Computed values

We ran r2SCAN meta-GGA on η-Mn3Mo3C and found that its formation energy per atom is -0.05 eV per atom.
When CuRbBr2Cl3 (#15) is calculated with r²SCAN+rVV10, the magnetization M is 0.00 μB/atom.
When FeRb2F4 (#139) is calculated with HSE06 hybrid DFT, the formation energy per atom is -2.76 eV per atom.
We ran r2SCAN meta-GGA on WTa4Ge3 (#140) and found that its shear modulus G is 109 GPa and its modulus of elasticity is 281 GPa.
We ran r²SCAN+U on Cr3Fe2Cu5O10 (#12) and found that its formation energy per atom is -1.55 eV per atom.
We ran DFT (PBE) on TaSr3NaAs4 (#5) and found that its calculated density is 4.64 g/cc and its cohesion energy is 3.74 eV per atom.
When CrSO3 (#62) is calculated with DFT (PBE), the magnetization M is 0.00 μB/atom.
When Cs4RbAu5 (P4/m) is calculated with DD-r²SCANH with spin-orbit coupling, the DD-r²SCANH direct–fundamental gap difference E_g,dir − E_g is 0.33 eV.
We ran LAK on AlKSi (#62) and found that its magnetization M is 0.00 μB/atom.
When FeNaSe2 (#33) is calculated with r2SCAN meta-GGA, the volume is 26.4 Å3/atom.
We ran HSE06 hybrid DFT on ZrGeF6 (#146) and found that its calculated bandgap energy is 6.27 eV.
When Nb4La2O13 (#139) is calculated with the learned potential PET-MAD, at its own relaxed structure and not DFT's, the equilibrium volume predicted by a machine-learned interatomic potential is 12.98 Å3/atom, the formation energy from a machine learning potential at its own optimized geometries is -3.149 eV per atom and the MLIP energy above competing phases (MLIP-relaxed structures) is 81 meV per atom.
When VIrO4 (#30) is calculated with r²SCAN+rVV10, the magnetization M is 0.00 μB/atom.
When K2LaIO6 (P-31c) is calculated with r2SCAN meta-GGA, the ion-clamped dielectric constant (r²SCAN) is 2.84.
We ran HSE06 hybrid DFT on Cs2NiH4 (I4/mmm) and found that its calculated minimum vertical gap between the valence and conduction bands is 2.87 eV.
When BiGeSbO6 (#149) is calculated with HSE06 hybrid DFT, the calculated minimum vertical gap between the valence and conduction bands is 4.23 eV, the calculated density is 7.26 g/cc and the ΔE vs. competing phases is -8 meV per atom.
When BiAgSiTe4 (#82) is calculated with r²SCAN+rVV10, the calculated density is 6.65 g/cc, the ΔE vs. competing phases is 163 meV per atom, the cohesion energy is 2.95 eV per atom and the density of states at the Fermi level is 0.25 per eV per atom.
When AuAg3Te2 (#7) is calculated with r²SCAN+rVV10, the volume is 24.6 Å3/atom. In experiments on AuAg3Te2 (I4132), the volume is 23.37 Å³/atom (diffraction).
When Ba3SrCuO5 (Cmcm) (double counting: following, kelvin: 600) is calculated with PBEsol+DMFT at 600 K, the magnetic-ion contribution to the states at the poorer edge of the DMFT gap (0 if there is no gap or a wide band sets it) is 50 %.
We ran DFT (PBE) on Zn2Sc2C5N10 (#12) and found that its volume is 12.6 Å3/atom.
When NaN3 (Pnnm) is calculated with HSE06 hybrid DFT, the formation energy per atom is 0.00 eV per atom. In the lab, NaN3 (R-3m) shows a formation enthalpy of 21.7 kJ/mol (298.15 K).
When LiYAs2 (P4/nmm) is calculated with DFT (PBE), the formation energy per atom is -1.01 eV per atom.
We ran r²SCAN+rVV10 on BiK2F5 (#62) and found that its magnetization M is 0.00 μB/atom.
We ran r²SCAN+U on Co11Li20O32 (#5) and found that its volume is 8.1 Å3/atom.